{"compound": "F2FrK", "space_group": "R-3m", "system": "-1.2% biaxial strain in the (0001) plane", "method": "r²SCAN", "remark": "without LO-TO splitting", "highest Γ-point phonon frequency [cm^-1]": 246}
{"compound": "AgCdCuSiTe4", "space_group": "I-4", "system": "+2% biaxial strain in the (110) plane", "method": "r²SCAN+SOC", "computed smallest valence-to-conduction band gap at the same k-point [eV]": 0.331}
{"compound": "CdMg2Se5Zn2", "space_group": "I-4m2", "method": "GGA-PBEsol", "volume per atom [Å^3/atom]": 24.9}
{"compound": "CoIrRh2", "space_group": "I-4m2", "method": "AM05", "net magnetic moment μ [μB per atom]": 0.55}
{"compound": "Ti2TaS5Se", "space_group": "P3m1", "system": "at 1.5 GPa", "method": "HISS", "computed VBM–CBM gap [eV]": 0.00}
{"compound": "Co2MgTa", "space_group": "P4/mmm", "system": "+0.8% biaxial strain in the (001) plane", "method": "r²SCAN+rVV10", "volume per atom [Å^3/atom]": 14.3}
{"compound": "Sc2InN3", "space_group": "Immm", "method": "B3PW91", "computed smallest valence-to-conduction band gap at the same k-point [eV]": 3.214}
{"compound": "Ga5In3Sb8", "space_group": "P3m1", "method": "GGA-PBEsol", "isotropic shear modulus μ (Hill approximation) [GPa]": 24.28, "Young's modulus (Voigt–Reuss–Hill average) [GPa]": 62.16, "single-crystal elastic constant C11 [GPa]": 80.73, "single-crystal elastic constant C12 [GPa]": 33.18, "single-crystal elastic constant C13 [GPa]": 23.98, "single-crystal elastic constant C33 [GPa]": 100.3}
{"compound": "SrMg7O8", "space_group": "P3m1", "method": "MACE-MPA-0+D3(BJ) (machine-learned potential)", "frequency of the lowest Γ-point optical mode (negative values denote imaginary frequencies) [cm^-1]": 104.3}
{"compound": "AlIrTi", "space_group": "P-62m", "method": "GGA-PBEsol", "remark": "without LO-TO splitting", "highest Γ-point phonon frequency [cm^-1]": 406}
{"compound": "Al2NbTi2", "space_group": "Amm2", "method": "r²SCAN+rVV10", "volume per atom [Å^3/atom]": 16.5}
{"compound": "As2B4PSb", "space_group": "Pmm2", "method": "GGA-PBEsol", "electron effective mass [m_e]": 0.31}
{"compound": "NSc2", "space_group": "P63mc", "system": "+2.4% biaxial strain in the (11-20) plane", "method": "r²SCAN", "DOS near EF (about ±0.2 eV) [states/eV per atom]": 0.751, "strain energy Es [meV atom⁻¹]": 12.86, "⟨σ∥⟩ (tension positive) [GPa]": 5.093}
{"compound": "Al2B6Mg", "space_group": "R-3m", "method": "HSE", "DOS near EF (about ±0.4 eV) [states/eV per atom]": 0.080}
{"compound": "Mg3Te4Zn", "space_group": "I-42m", "method": "r²SCAN", "E_f [eV per atom]": -0.93}
{"compound": "AgAl2AsSe2", "space_group": "I-4m2", "method": "HSE", "computed VBM–CBM gap [eV]": 1.89}
{"compound": "Nb2Sn", "space_group": "Fmmm", "method": "WC", "DOS near EF (about ±0.4 eV) [states/eV per atom]": 0.561}
{"compound": "As2Ga3Sb", "space_group": "Cm", "method": "r²SCAN", "volume per atom [Å^3/atom]": 24.7}
{"compound": "Au2BaHfSSe3", "space_group": "P1", "method": "MACE-MPA-0 (machine-learned potential)", "remark": "doubtful: it relaxed to a cell whose proportions differ from the given one's by over 8%", "compression modulus [GPa]": 21}
{"compound": "Cd4Hg2SSe5", "space_group": "P3m1", "method": "PET-OMat-S (machine-learned potential)", "remark": "without LO-TO splitting", "highest Γ-point phonon frequency [cm^-1]": 238}
{"compound": "NbPt", "space_group": "Amm2", "method": "LDA", "DOS near EF (about ±0.2 eV) [states/eV per atom]": 1.056}
{"compound": "As3B7N4", "space_group": "I-4m2", "method": "SCAN+rVV10", "computed VBM–CBM gap [eV]": 0.24}
{"compound": "YNbO4", "space_group": "Cmmm", "method": "GGA-PBEsol", "volume per atom [Å^3/atom]": 13.1, "lab value": "YNbO4 (C2/c): volume 12.22 Å³/atom (diffraction)"}
{"compound": "Ca2GeS3", "space_group": "P-3m1", "method": "B3PW91", "computed VBM–CBM gap [eV]": 2.99}
{"compound": "BaP2Rh2", "space_group": "I4/mmm", "method": "SevenNet-l3i5 (machine-learned potential)", "frequency of the lowest Γ-point optical mode (negative values denote imaginary frequencies) [cm^-1]": 60.23}
{"compound": "Ir10MoTa", "space_group": "C2/m", "method": "PET-OMat-S (machine-learned potential)", "compression modulus [GPa]": 325}
{"compound": "CdScY", "space_group": "I4mm", "method": "HSE", "elastic Debye temperature θD [K]": 294.3}
{"compound": "ZrVS3Se", "space_group": "P3m1", "system": "on the lattice of ZrSnS3Se", "method": "r²SCAN+rVV10", "mean nearest-neighbour distance [Å]": 2.529, "mean distance between the vanadium site and the 6 closest atoms [Å]": 2.520}
{"compound": "Al2SeSi", "space_group": "I-42d", "method": "AM05", "mh* (harmonic average over directions) [m_e]": 0.559}
{"compound": "CoPdSi", "space_group": "F-43m", "method": "LDA", "DOS near EF (about ±0.2 eV) [states/eV per atom]": 0.623, "mean Fermi velocity ⟨vF⟩ [10⁵ m/s]": 4.348}
{"compound": "Pt2Pd2Mg", "space_group": "Immm", "system": "on the lattice of Pt2Pd2Zn", "method": "r²SCAN+D3(BJ)", "DOS near EF (about ±0.2 eV) [states/eV per atom]": 0.846}
{"compound": "AlBInSb3", "space_group": "Pmn21", "method": "optPBE-vdW", "volume per atom [Å^3/atom]": 28.0}